r²SCAN+rVV10 run on Zr5Sc3N8 [R-3m] finished: V/N = 12 Å^3/atom
r²SCAN run on Zr4Mn3Fe3Co2 [P-6m2] finished: mean formation energy of a set of vacancies = 2.71 eV
r²SCAN run on RuNb8O9 [Pmmm], no spin finished: theoretical density = 7.39 g/cm³, cohesive energy per atom = 6.69 eV/atom, density of states at the Fermi energy = 0.419 per eV per atom
LDA run on Hf12PbGe4C6Bi [P-6] finished: theoretical density = 12.79 g/cm³, decomposition energy ΔE_d (compound minus competing phases) = 47 meV/atom, density of states at the Fermi energy = 0.38 per eV per atom
r²SCAN+rVV10 run on ordered Mg0.75Cd0.25Te [P63/mmc] finished: shear modulus G = 19 GPa, modulus of elasticity = 51 GPa
r²SCAN+rVV10 run on Ba3SiO [C2/c] finished: theoretical VBM–CBM gap = 0.2 eV; vs observed: Ba3SiO (orthorhombic inverse perovskite, Pnma): band gap = 0.62 eV (ceramic, 300 K, diffuse reflectance)
r²SCAN run on Pd3IrY3 [R-3], (14-50) surface plane finished: surface energy γ = 1.4 J/m2
r²SCAN run on Zr3Rh4Te4 [P-43m], (110) surface plane (remark: on (110), with the saddle 0.61 eV below the gas) finished: r2SCAN activation energy for H2 dissociation from the gas phase = 0 eV
r²SCAN+rVV10 run on Si6Se [Pmma] finished: theoretical density = 2.77 g/cm³, decomposition energy ΔE_d (compound minus competing phases) = 33 meV/atom, cohesive energy per atom = 4.59 eV/atom
r²SCAN run on In3CuP2S2 [P-4m2] finished: shear modulus G = 30 GPa, modulus of elasticity = 78 GPa
r²SCAN run on gadolinium pyrosilicate [P41212] finished: theoretical density = 5.79 g/cm³, decomposition energy ΔE_d (compound minus competing phases) = 12 meV/atom, cohesive energy per atom = 6.82 eV/atom; vs observed: Gd2Si2O7 (Pna21): density = 5.33 g/cm³ (directly measured density)
r²SCAN run on red lead [P21/c] finished: theoretical VBM–CBM gap = 2.4 eV; vs observed: Pb3O4 (red lead, P42/mbc): band gap = 2.14 eV